{"compound": "Sm₃Rh₂Ge₃", "space_group": "Cmcm", "method": "r2SCAN", "V/N [Å3/atom]": 21.0}
{"compound": "MgBeTe₂", "space_group": "I4̄2d", "method": "r2SCAN", "V/N [Å3/atom]": 27.8}
{"compound": "La₂NiGa₁₀", "space_group": "I4/mmm", "method": "r2SCAN", "V/N [Å3/atom]": 18.9}
{"compound": "Ca4Al2Si2O11", "space_group": "C2", "method": "r2SCAN", "V/N [Å3/atom]": 10.8}
{"compound": "SrMgH₄", "space_group": "Cmc2₁", "method": "r2SCAN", "V/N [Å3/atom]": 12.4}
{"compound": "K₄Na₂TeO₆", "space_group": "P2₁/c", "experimental value": "volume 15.38 Å³/atom (diffraction)", "method": "r2SCAN", "V/N [Å3/atom]": 15.3}
{"compound": "YCuSn₂", "space_group": "P4/nmm", "method": "r2SCAN", "V/N [Å3/atom]": 22.4}
{"compound": "CuV₅O₁₂", "space_group": "C2", "method": "HSE06", "V/N [Å3/atom]": 13.5}
{"compound": "Mn₂Fe₃Al₄", "space_group": "C2/m", "method": "r2SCAN", "V/N [Å3/atom]": 12.9}
{"compound": "ordered Mg₀.₅Zn₀.₅GeAs₂", "space_group": "I4̄", "method": "HSE06", "V/N [Å3/atom]": 23.8}
{"compound": "Fe₄CoAl₅", "space_group": "P4/mmm", "method": "r2SCAN", "V/N [Å3/atom]": 12.5}
{"compound": "GdAs", "space_group": "Fm-3m", "experimental value": "volume 25.08 Å³/atom (diffraction)", "method": "r2SCAN", "V/N [Å3/atom]": 25.5}